triclinic Rb3Cr3Se2S4 (#1) by DFT-r2SCAN -> average volume per atom 22.7 Å³/atom
TeAsCl (P63mc), -2.4% uniaxial strain along [1-100] by rVV10 -> average volume per atom 27.4 Å³/atom
trigonal HfSn2O6 (#162) by DFT-PBEsol -> average volume per atom 12.1 Å³/atom
Pb4Ge3Si3 (Imm2) by MACE-MPA-0 (machine-learned potential) -> average volume per atom 29.1 Å³/atom
K2PtSeS (C2/c) by PET-OMat-S (machine-learned potential) -> average volume per atom 26.7 Å³/atom
trigonal GaAlBP3 (#156), at 4 GPa by DFT-PBEsol -> average volume per atom 16.7 Å³/atom
tetragonal MgSnN2 (magnesium tin nitride) (#141) by DFT-r2SCAN -> average volume per atom 11.2 Å³/atom
orthorhombic InAl2PAs2 (#44), at 2 GPa by DFT (LDA) -> average volume per atom 22.4 Å³/atom
tetragonal BaPt2Zn2 (#139), at 3 GPa by DFT-PBEsol -> average volume per atom 19.7 Å³/atom
monoclinic Rb3LaF6 (#12) by optB88-vdW -> average volume per atom 22.9 Å³/atom
orthorhombic YPb (#63) by DFT-HSE06 -> average volume per atom 28.9 Å³/atom
monoclinic InGa3As3N (#6) by DFT-HSE06 -> average volume per atom 20.7 Å³/atom
tetragonal Zr4FeNi (#123) by DFT-HSE06 (remark: doubtful) -> average volume per atom 19.3 Å³/atom
rhombohedral LuInB2O6 (#148) by MACE-MPA-0 (machine-learned potential) -> average volume per atom 11.1 Å³/atom
tetragonal MoNiSi2 (#129) by DFT-PBEsol -> average volume per atom 12.8 Å³/atom
tetragonal Sr2BaGa (#99) by DFT-r2SCAN -> average volume per atom 44.3 Å³/atom
tetragonal YAuZn2Ge (#107) by DFT-r2SCAN -> average volume per atom 18.7 Å³/atom
tetragonal BaAl2S4 (barium aluminum sulfide) (#97) by DFT-r2SCAN -> average volume per atom 25.7 Å³/atom
rhombohedral Y2In2S (#166), +1% biaxial strain in the (0001) plane by HSE12s+SOC -> average volume per atom 26.8 Å³/atom
tetragonal Mo2PtRh (#139) by DFT-HSE06 -> average volume per atom 14.6 Å³/atom
Rb2SeCl4Br2 (I4/mmm) by DFT-PBEsol -> average volume per atom 29.1 Å³/atom
tetragonal zircon bismuth vanadium tetraoxide (#141) by MACE-MPA-0 (machine-learned potential) -> average volume per atom 14.8 Å³/atom [expt.: volume 14.63 Å³/atom (diffraction)]
orthorhombic Zn2SnO4 (dizinc stannate) (#74) by DFT-r2SCAN -> average volume per atom 11.7 Å³/atom
NiPt (R-3m), +1.5% biaxial strain in the (10-10) plane by DFT-r2SCAN -> average volume per atom 13.6 Å³/atom
rhombohedral NaRhF6 (#148) by SevenNet-l3i5 (machine-learned potential) -> average volume per atom 15.6 Å³/atom
orthorhombic TiIrRhCu (#47) by PET-OMAD-S (machine-learned potential) -> average volume per atom 13.3 Å³/atom
Ir2ZnGe (P4/mmm) by r2SCAN+SOC -> average volume per atom 13.9 Å³/atom
orthorhombic InAlPAs (#25) by DFT-r2SCAN -> average volume per atom 24.2 Å³/atom
monoclinic BaGa (#12) by r2SCAN+SOC -> average volume per atom 39.3 Å³/atom
tetragonal Ga4NSb2As (#121) by DFT-HSE06 -> average volume per atom 22.0 Å³/atom
alpha-carbon monoxide by r2SCAN+D3(BJ)-ATM -> average volume per atom 21.0 Å³/atom
anatase TiO2 (I41/amd) by DFT-r2SCAN -> average volume per atom 11.5 Å³/atom [expt.: volume 11.36 Å³/atom (diffraction)]